First-principles data

- GeCr2SiSe6, sheet: DFT-LDA largest on-site spin moment 3.374 μ_B
- NaCoCl3 (Cmcm): DFT-LDA largest on-site spin moment 2.381 μ_B
- gallium aluminum arsenide GaAl6As7 (Cm, monoclinic), neutral missing As atom (v_As) (site 6 of 7), supercell size: 42 atoms: RPBE largest on-site spin moment 0.078 μ_B
- lacunar spinel GaMo4S8 (F-43m, cubic): r²SCAN largest on-site spin moment 0.167 μ_B
- manganese chromite (I41md, tetragonal): vdW-DF-cx largest on-site spin moment 4.150 μ_B
- YLaP2O8 (I-4m2, tetragonal), neutral missing P atom (v_P) (site 2 of 2), supercell size: 36 atoms: r²SCAN (remark: doubtful) largest on-site spin moment 1.177 μ_B
- HgMnSeTe(11-20) slab (P3m1, trigonal), 8.8 Å thick: rev-vdW-DF2 (remark: not the ground state) largest on-site spin moment 4.224 μ_B
- MgCdZn2S4 (P3m1), neutral Cd vacancy, under +1.5% of biaxial strain in the (0001) plane, 32-atom cell: DFT-LDA largest on-site spin moment 0.000 μ_B
- manganese disulfide(001) slab (Pa-3, cubic), 5.5 Å thick: GGA-PBE largest on-site spin moment 2.753 μ_B
- manganese vanadium silicide MnVSi2 (P21, monoclinic), (100) face, 4.6 Å thick: DFT-LDA largest on-site spin moment 0.000 μ_B
- rubidium vanadium sulfide Rb4VS4 (P-43m, cubic): GGA-PBEsol largest on-site spin moment 1.012 μ_B
- NbV2MoO6 (R3): GGA-PBE (remark: doubtful) largest on-site spin moment 1.702 μ_B
- nickel hafnium oxide NiHfO3 (R-3, rhombohedral): r²SCAN0 largest on-site spin moment 1.779 μ_B
- CoTiO3 (R-3): DFT-LDA largest on-site spin moment 2.486 μ_B [measured: ordered moment 3.08 μB (for Co, at 1.5 K, by neutron diffraction, on a powder)]
- ordered Ga0.6Al0.4N (R3m, rhombohedral), neutral missing Al atom (v_Al) (site 2 of 2), supercell size: 40 atoms: r²SCAN largest on-site spin moment 0.544 μ_B
- barium cobalt arsenide BaCo2As2 (I4/mmm, tetragonal), (101) face, 7.3 Å thick: GGA-PBE (remark: doubtful) largest on-site spin moment 0.000 μ_B